monoclinic AgScMoO₅ in P2₁/c
functional: r²SCAN
volume: 14 Å³/atom

monoclinic lithium iron(III) pyrophosphate (LiFeP₂O₇) in P2₁/m
functional: r2SCAN+U
volume: 10 Å³/atom
expt.: LiFeP2O7 (P21): volume = 11.51 Å³/atom (diffraction)

monoclinic BaLaSbO₅ in P2₁
functional: r²SCAN
net magnetic moment: 0.0 μB/atom

monoclinic BaCo₂RuO₅ in Cm
functional: r2SCAN+U
magnetisation: 0.10 T
size of the spin polarisation at Fermi level: 100 %

orthorhombic BaInNb₂N₅ in P2₁2₁2₁
functional: r²SCAN
volume: 18 Å³/atom

orthorhombic Ca₅P₃ in Cmcm
functional: HSE06
calculated band gap: 0.0 eV

HgGaTe2I in Cm
functional: r2SCAN+rVV10
formation energy: -0.4 eV/atom

tetragonal ZrFeAl₄ in P4/mmm, no spin
functional: r²SCAN
formation energy: -0.4 eV/atom

monoclinic Sr₂AlS₃ in P2/c
functional: r²SCAN
density: 3.14 g/cm³
energy above competing phases: 112 meV/atom
cohesive energy: 4.59 eV/atom

monoclinic NiTi₆N₇ in C2/m
functional: r²SCAN
shear modulus: 192 GPa
Young's modulus: 470 GPa

hexagonal dicalcium silicide (Ca₂Si) in P6̄2m
functional: r2SCAN+rVV10
formation energy: -0.5 eV/atom
expt.: Ca2Si (Pnma): formation enthalpy = -168 kJ/mol (powder, 298 K, Knudsen effusion mass spectrometry and microbalance)

monoclinic Ag₅AlS₄ in Cc
functional: r2SCAN+rVV10
formation energy: -0.4 eV/atom

Mn3TiN3 in Cmc21
functional: r²SCAN
density: 5.57 g/cm³
energy above competing phases: 112 meV/atom
cohesive energy: 4.97 eV/atom
states at Fermi level: 0.29 per eV per atom

triclinic Ca₅CAs₂ in P1̄
functional: r2SCAN+rVV10
calculated band gap: 0.1 eV

orthorhombic manganese orthotitanate (Mn₂TiO₄) in Imma
functional: r2SCAN+U
density: 4.51 g/cm³
energy above competing phases: 25 meV/atom
expt.: Mn2TiO4 (phase not stated): density = 4.54 g/cm³

hexagonal Co₃Rh₂Pt in P6₃22
functional: r²SCAN
formation energy: 0.0 eV/atom